Simulation summary

formula	space group	system	theory	remark	result	experimental value
B5PBi2Sb2	I-4m2	-	DFT-HSE06	doubtful	calculated lowest direct band-gap energy E$_{dir}$ 0.291 eV	-
chloranil (C$_6$Cl$_4$O$_2$)	-	-	HSE06+D3(BJ)	-	V/N 17.0 A^3/atom	volume 17.01 Å³/atom (100 K, diffraction)
RuCo$_3$CuAl$_3$	P4mm	-	r2SCAN+rVV10	-	near-Fermi-level density of states (DOS, window half-width ≈ 0.2 eV) 0.522 states/eV per atom; spin polarisation in the vicinity of the Fermi level -36.03 %; largest on-site spin moment 1.996 μB	-
LuBiO$_2$	R-3m	+1.5% uniaxial strain along [0001]	DFT-PBEsol	-	near-Fermi-level density of states (DOS, window half-width ≈ 0.2 eV) 0.133 states/eV per atom; strain-induced change in total energy 2.735 meV/atom; applied uniaxial stress (σ > 0 for tension) 3.534 GPa	-
VGaO$_2$	R-3m	-	MACE-MPA-0 (machine-learned potential)	doubtful: it relaxed to a cell whose proportions differ from the given one's by over 8%	bulk elastic modulus 87 GPa	-
ZrO2	P42/nmc	+1.5% shear strain between [100] and [001]	DFT-HSE06	-	CBM effective mass 0.79 m_0	-
Ti3Ru2Cu	P4/mmm	+0.8% uniaxial strain along [001]	SG4	-	near-Fermi-level density of states (DOS, window half-width ≈ 0.2 eV) 0.701 states/eV per atom; strain-induced change in total energy 0.368 meV/atom; applied uniaxial stress (σ > 0 for tension) 1.366 GPa	-
Y$_3$HfZn$_2$Al$_6$	R3m	-	DFT-r2SCAN	-	V/N 19.0 A^3/atom	-
Sr2SnI6	R-3m	at 1 GPa	HSE06+D3	-	calculated lowest direct band-gap energy E$_{dir}$ 2.722 eV	-
thortveitite-type Sc2Ge2O7	C2/m	at 9 GPa	CHGNet 0.3.0+D3(BJ) (machine-learned potential)	-	V/N 11.8 A^3/atom	-
H-type La2Si2O7	P-1	+1.6% uniaxial strain along [010], other dimensions held	DFT-r2SCAN	-	min. optical phonon freq. at Γ (imag. as negative) 47.68 cm-1; relative permittivity ε$_r$ (electronic contribution, averaged over directions) 3.433; n$_{avg}$ (long-wavelength limit, mean over directions) 1.853	unstrained La2Si2O7 (phase not stated): refractive index 1.752 (at 589 nm, least principal value)
Pb$_5$Sn$_2$S$_7$	C2/m	at 2 GPa	DFT-r2SCAN	-	absorption edge at α = 10 μm⁻¹ 1.450 eV; R(589 nm) 45.12 %; optical constant n at 589 nm 4.655; extinction coefficient at 589 nm 1.397; optical constant n at 193 nm 0.890; extinction coefficient at 193 nm 1.776	-